DFT results

| formula | symmetry | case | method | remark | result | expt. |
|---|---|---|---|---|---|---|
| HfVS<sub>4</sub> | - | two-dimensional crystal, isotropic in-plane strain of +2% | MS2 | - | electronic density of states near the Fermi level (within about 0.2 eV) 0.222 states/eV per atom; degree of spin polarisation around E<sub>F</sub> 90.70 %; largest local spin magnetic moment μ<sub>spin</sub> 1.086 μ_B | - |
| ordered LuTa<sub>0.5</sub>Nb<sub>0.5</sub>O<sub>4</sub> | Immm, #71 | - | PBEsol | - | calculated minimum direct band gap 2.399 eV | - |
| Ga<sub>2</sub>AlP<sub>3</sub> | P3m1, #156 | - | PBEsol | - | V/N 20.2 Å³/atom | - |
| ordered Hf<sub>0.5</sub>Ti<sub>0.5</sub>Si<sub>2</sub> | Amm2, #38 | - | PBE | - | electronic density of states near the Fermi level (within about 0.2 eV) 0.237 states/eV per atom | - |
| wurtzite ZnS | P63mc | -3.6% biaxial strain in the (11-20) plane | PBE | without LO-TO splitting | highest phonon wavenumber at q = 0 (without LO–TO splitting) 346 1/cm | unstrained ZnS (F-43m): highest zone-centre phonon = 278 cm⁻¹ (at 16 K, by Raman scattering) |
| PdNiGe<sub>2</sub> | Pmn2<sub>1</sub>, #31 | biaxially strained by +2.4% in the (001) plane | SevenNet-0 (machine-learned potential) | - | E(ε) − E(0) 4.704 meV per atom; average in-plane stress (tensile positive) 2.118 GPa | - |
| TiSiO<sub>4</sub> | Pmc2<sub>1</sub>, #26 | - | MACE-MPA-0 (machine-learned potential) | - | lowest ω<sub>opt</sub>(Γ) (< 0 if imaginary) -41.86 1/cm | - |
| Ti<sub>4</sub>VN<sub>5</sub> | R-3m, #166 | - | r2SCAN | - | electronic density of states near the Fermi level (within about 0.2 eV) 0.453 states/eV per atom | - |
| CoMnO3 | R-3 | +1.6% biaxial strain in the (0001) plane, other dimensions held | PBEsol | not the ground state | total magnetic moment per atom 1.19 μB/atom | unstrained CoMnO3 (ilmenite, R-3): saturation moment per atom = 0.14 μB (approximate, per formula unit) |
| InN | - | biaxially strained by -1.2% in the (0001) plane | PBE | without LO-TO splitting | highest phonon wavenumber at q = 0 (without LO–TO splitting) 551 1/cm | InN (F-43m): highest zone-centre phonon = 457 cm⁻¹ (film, Raman scattering) |
| MnFe<sub>3</sub>Pt<sub>4</sub> | I4/mmm, #139 | - | PBE | not the ground state | formation energy per atom -0.24 eV/atom | - |
| ordered Sn<sub>0.5</sub>Si<sub>0.5</sub>O<sub>2</sub> | I4<sub>1</sub>md, #109 | biaxially strained by +1.2% in the (001) plane | r2SCAN | - | relative change in the (001) interplanar spacing -0.605 % | - |
| 1:2 ordered perovskite Ba<sub>3</sub>MgNb<sub>2</sub>O<sub>9</sub> | - | at 5 GPa | GLLB-SC | - | harmonic average of the effective mass of holes over crystal directions 1.492 m0 | - |
| FePtNi6 | Fm-3m | -4.5% uniaxial strain along [111], other dimensions held | MACE-MPA-0 (machine-learned potential) | - | E(ε) − E(0) 32.96 meV per atom; axial stress under uniaxial loading (tensile positive) -21.21 GPa | - |
| GdTlMo<sub>2</sub>O<sub>8</sub> | P4/nnc, #126 | - | PBE+U | - | total magnetic moment per atom 0.58 μB/atom | - |
| Au<sub>4</sub>In<sub>3</sub>Sn | Pmm2, #25 | uniaxial strain ε = -3.6% along [001] | r²SCAN+rVV10 | - | V/N 20.9 Å³/atom | - |